When cubic Ag2AlH6Na [Fm-3m] is calculated with MS-B86bl, the average volume per atom is 11 Å^3/atom.

We ran HSE06+D3(BJ) on C4HN5 [P21/c] (+1% uniaxial strain along [100]) and found that its calculated Eg is 5.2 eV.

We ran r2SCAN on triclinic Ga2InN5Sc2 [P-1] (P-1-ordered, unlike-pair fraction 44%) (remark: doubtful: it includes the strain energy of another functional's geometry) and found that its E_form is -0.9 eV per atom.

When tetragonal Co2Ga2IrNi3 [P-4m2] is calculated with SevenNet-l3i5 (machine-learned potential), the lowest ω_opt(Γ) (< 0 if imaginary) is 90.67 1/cm.

We ran r2SCAN on trigonal As2GaIn [P3m1] (ε_biax = +2.4% in the (10-10) plane) and found that its strain energy is 10.90 meV atom⁻¹ and its ⟨σ∥⟩ (tension positive) is 2.823 GPa.

We ran HSE06 on orthorhombic BaO3Ti [Amm2] (remark: doubtful) and found that its hole effective mass mh* harmonically averaged over directions is 1.201 m0.

When trigonal NbS5TeW2 [P3m1] is calculated with rVV10, the calculated Eg is 0.0 eV.

When triclinic N [P-1] (uniaxially strained by -0.75% along [010]) is calculated with rev-vdW-DF2, the strain energy is 0.088 meV atom⁻¹ and the σ (uniaxial, tension positive) is -0.027 GPa.

When orthorhombic Mn2U [Imma] is calculated with HSEsol, the calculated Eg is 0.0 eV. In the lab, Mn2U (MgCu2 type, Fd-3m) shows a band gap of 0 eV (metallic, no gap).

When TaVTi2Se8 [P-1] (on the lattice of TaVSn2Se8) is calculated with HSE06, the largest local magnetic moment (spin contribution) is 1.935 μB.

When tetragonal Al2Ge2O7 [P4_32_12] is calculated with HSE06, the calculated Eg is 5.2 eV.

When monoclinic Ag2CO3 [P2_1/m] (uniaxially strained by -1% along [001]) is calculated with PBEsol (remark: doubtful: it relaxed to a cell whose proportions differ from the given one's by over 8%), the calculated lowest direct band-gap energy E_dir is 1.170 eV.

We ran mBEEF on monoclinic Na2ScTe4Y [P2/m] and found that its E_form is -1.4 eV per atom.

We ran r2SCAN+D3(BJ) on tetragonal S3SeTa8 [I4mm] (at 6 GPa) and found that its average volume per atom is 16 Å^3/atom.

We ran rev-vdW-DF2 on SeO2 [Pmc21] (+1% biaxial strain in the (010) plane) (remark: doubtful: it relaxed to a cell whose proportions differ from the given one's by over 8%) and found that its average volume per atom is 14 Å^3/atom. As measured, unstrained SeO2 (P42/mbc) has a volume of 14.58 Å³/atom (139 K, diffraction).

We ran PBEsol on tetragonal Al2Ni5Pt [I4/mmm] and found that its average DOS within approximately ±0.2 eV of the Fermi level is 0.866 states/eV per atom, its degree of spin polarisation around EF is -34.28 % and its largest local magnetic moment (spin contribution) is 0.307 μB.

We ran PET-OMat-S (machine-learned potential) on WTiSi3C5 [P3m1] and found that its average volume per atom is 12 Å^3/atom.

We ran HSE06 on tetragonal PdPt5 [P4/mmm] and found that its E_form is 0.0 eV per atom.

We ran MACE-MPA-0 (machine-learned potential) on trigonal CrMo2N4Nb [P-3m1] and found that its shear modulus (VRH average) is 171.7 GPa, its VRH Young's modulus is 448.4 GPa, its C11 is 607.0 GPa, its C12 is 262.2 GPa, its C13 is 252.7 GPa and its C33 is 725.4 GPa.

We ran LDA on trigonal IO6PtRb [P-31m] (remark: doubtful: it includes the strain energy of another functional's geometry) and found that its E_form is -0.8 eV per atom.

When tetragonal BaBi4Br2O6 [I4/mmm] is calculated with BEEF-vdW, the average volume per atom is 22 Å^3/atom.

We ran PBEsol on Cu3TeF8 [C222] and found that its E_form is -1.4 eV per atom.

When triclinic C6H8Cl6Cu2N4 [P-1] is calculated with rVV10 (remark: not the ground state), the largest local magnetic moment (spin contribution) is 0.517 μB.

When tetragonal AsLaO4 [I4_1/amd] is calculated with MACE-MPA-0 (machine-learned potential), the C44 is 39.57 GPa, the VRH Poisson's ratio is 0.354, the polycrystalline longitudinal sound velocity is 5.619 km s⁻¹, the polycrystalline transverse sound velocity is 2.671 km s⁻¹ and the elastic-constant Debye temperature TD is 359.5 K.

When cubic Fe7Ge6Zr4 [Im-3m] is calculated with r2SCAN, the net magnetization is 1.0 μB per atom.

When Ag2HgSiS2Se2 [Fmm2] is calculated with HSE06, the calculated lowest direct band-gap energy E_dir is 1.326 eV and the hole effective mass mh* harmonically averaged over directions is 0.675 m0.

We ran rev-vdW-DF2 on trigonal HfPtS6Sn [P-31c] and found that its E_form is -0.8 eV per atom.

We ran r2SCAN+D3(BJ) on C16H4F6P2Se2 [P-1] and found that its calculated Eg is 1.5 eV.

When In3TiCu2O6 [C2/m] is calculated with PBEsol (remark: doubtful), the degree of spin polarisation around EF is 8.88 %.

When monoclinic Al3GaInN7Y2 [Cm] is calculated with r2SCAN, the unit-cell parameter a is 14.58 Å, the cell parameter along the b axis is 3.334 Å, the unit-cell edge length c is 8.109 Å, the density is 4.874 g/cm^3, the mean NN distance is 1.971 Å and the conventional-cell β is 110.6 degrees.

We ran HSE06 on K2NiF4-type Ca2GeO4 [I4/mmm] (ε_biax = -1.5% in the (001) plane) and found that its calculated lowest direct band-gap energy E_dir is 5.807 eV, its hole effective mass mh* harmonically averaged over directions is 1.237 m0, its strain energy is 4.778 meV atom⁻¹ and its ⟨σ∥⟩ (tension positive) is -4.220 GPa.

We ran PET-OMat-S (machine-learned potential) on tetragonal BNi4Pb [P4/mmm] and found that its shear modulus (VRH average) is 40.95 GPa, its VRH Young's modulus is 111.7 GPa, its C11 is 187.5 GPa, its C12 is 160.3 GPa, its C13 is 81.46 GPa and its C33 is 218.0 GPa.